Computed values

formula & space group & system & method & remark & result & measured \\
\hline
GaScY₂N₄(0 1 0) surface & C2/m, No. 12 & thickness t = 6.5 Å & HISS+SOC & - & calculated VBM–CBM gap 2.39 eV & - \\
Ni₂LaO₄ & C2/c, No. 15 & zirconium-on-lanthanum substitution, 1 of 4 replaced & r2SCAN & - & substitution energy -1.05 eV & - \\
MgRh2PtB & P4/mmm & neutral Rh vacancy, 30-atom cell & PBEsol & - & electronic density of states near the Fermi level (within about 0.4 eV) 0.622 states/eV per atom & - \\
Sc4BBrCl4 & C2/m & - & HISS & - & electronic density of states near the Fermi level (within about 0.4 eV) 0.281 states/eV per atom & - \\
CdLiCsO₂(0 1 0) surface & P1̄, No. 2 & thickness t = 22.5 Å & PBEsol & - & electron affinity 2.37 eV & - \\
CsRbTeCl4Br2 & I-4m2 & - & r2SCAN & - & average volume per atom 33.4 Å3/atom & - \\
Al₄Ta₇ZrC₄ & Cm, No. 8 & - & HSE06 & - & calculated VBM–CBM gap 0.00 eV & - \\
Rh₂Zr(1 0 0) surface & Pnma, No. 62 & thickness t = 8.3 Å & PBEsol & - & surface energy per unit area 2.31 J m-2 & - \\
GaRu₂Y₅ & Fmmm, No. 69 & indium-on-gallium substitution, 1 of 4 replaced & r²SCAN+rVV10 & - & electronic density of states near the Fermi level (within about 0.4 eV) 0.712 states/eV per atom & - \\
Heusler HfPd2Sn & Fm-3m & (110) surface, 11.5 Å film & HISS & - & electron work function 4.37 eV & - \\
AlGa₅In₂P₈ & P3m1, No. 156 & neutral phosphorus vacancy (site 6 of 8), periodic cell with 48 atoms & r2SCAN & - & maximum local spin moment 0.098 μ_B & - \\
GaIn₂P₂Sb & I4̄m2, No. 119 & - & PET-MAD-S 1.6+D3(BJ) (machine-learned potential) & without LO-TO splitting & ω_max(Γ) 331 cm⁻¹ & - \\
LaRhC2 & P41 & neutral La vacancy, 32-atom cell & HSE06 & - & calculated occupied-unoccupied gap 0.000 eV & - \\
Hf2Zr2NbN5 & I4mm & C substituting for N (next to 4 Hf and 2 Zr), 1 in 25 & r2SCAN & - & unit cell dimension a 3.199 Å; unit cell dimension c 22.77 Å; ⟨dNN⟩ (dopant site, 6-fold coordination) 2.261 Å; relative variation of the volume per atom 0.317 % & - \\
SnCsS₃(1 1 0) surface & P1̄, No. 2 & thickness t = 10.8 Å & r2SCAN & - & surface energy per unit area 0.18 J m-2 & - \\
ZnO₂ & Fm3̄m, No. 225 & - & r2SCAN & - & electronic density of states near the Fermi level (within about 0.4 eV) 1.120 states/eV per atom & - \\
BeCdMg₄S₃Te₃ & Cm, No. 8 & - & PBEsol & - & onset energy of strong light absorption (abs. coeff. 10/μm) 3.269 eV; spectral reflectance at 589 nm 22.38 %; n(589 nm) 2.795; extinction coefficient at 589 nm 0.043; n(193 nm) 1.845; extinction coefficient at 193 nm 2.151 & - \\
Co3RhPt2Al8 & Cm & - & r2SCAN & - & calculated VBM–CBM gap 0.00 eV & - \\
RhRuZrMg & P4mm, No. 99 & lithium-on-magnesium substitution, 1 of 8 replaced & r2SCAN & - & substitution energy 1.08 eV & - \\
Ni₂ScLaSi₂ & P3̄m1, No. 164 & - & HSE06 & doubtful: it includes the strain energy of another functional's geometry & ΔEf -0.87 eV atom⁻¹ & - \\
RuBa₂LiO₆ & Fm3̄m, No. 225 & - & SevenNet-0 (machine-learned potential) & - & ΔEf -1.91 eV atom⁻¹ & - \\
Al₅Mg₇Ba & Cm, No. 8 & neutral magnesium vacancy (next to 6 Al, 1 Ba and 7 Mg), periodic cell with 26 atoms & MS0 & - & electronic density of states near the Fermi level (within about 0.4 eV) 0.408 states/eV per atom & - \\
Al₂W & Fmmm, No. 69 & - & r²SCAN+SOC & - & average volume per atom 15.2 Å3/atom & - \\
Ta8Zn & I4/mmm & (110) surface, 13.6 Å film & HSE06 & - & electron work function 5.05 eV & - \\
alpha-Si₃N₄ & - & tin-on-silicon substitution (site 2 of 2), 1 of 12 replaced & HSE06 & - & calculated maximum bandgap in the neighbourhood of the Fermi energy 5.378 eV; calculated occupied-unoccupied gap 5.378 eV & undoped Si3N4 (P31c): optical gap 5.6 eV (powder, diffuse reflectance edge) \\
BiPdMg₄(0 0 1) surface & C2/c, No. 15 & thickness t = 7.9 Å & PBEsol & - & electronic density of states near the Fermi level (within about 0.2 eV) 0.412 states/eV per atom & - \\
Ni₂Pd₃Co₁₁ & Pm, No. 6 & - & BEEF-vdW & - & electronic density of states near the Fermi level (within about 0.4 eV) 0.992 states/eV per atom; spin polarisation of the electronic states near the Fermi level -70.23 %; maximum local spin moment 1.850 μ_B & - \\
alpha-VNaO₃ & - & fluorine-on-oxygen substitution (2-fold site), 1 of 24 replaced & HSE06 & - & substitution energy 0.17 eV & - \\
Al₄TaHf & F4̄3m, No. 216 & neutral aluminum-on-hafnium antisite defect, periodic cell with 48 atoms & HSE06 & - & electronic density of states near the Fermi level (within about 0.4 eV) 0.353 states/eV per atom & - \\
Pd₂Nb & - & (110)-oriented film, ~9 Å thick, outermost Nb replaced by Ta & vdW-DF3-opt1 & - & electron work function 5.02 eV & - \\
Bi₅SbS₂Te₇ & Cm, No. 8 & 2D form, 1L nanosheet & HISS & - & electron effective mass 0.17 m₀ & - \\
In3Ga2Te3Se2 & I4/mmm & (100) surface, 6.2 Å film & PBEsol & - & surface energy per unit area 0.41 J m-2 & - \\